Calculated properties

calcite-type iron borate
functional: r2SCAN+D4
V/N: 8.9 Å³/atom
observed: volume = 8.95 Å³/atom (diffraction)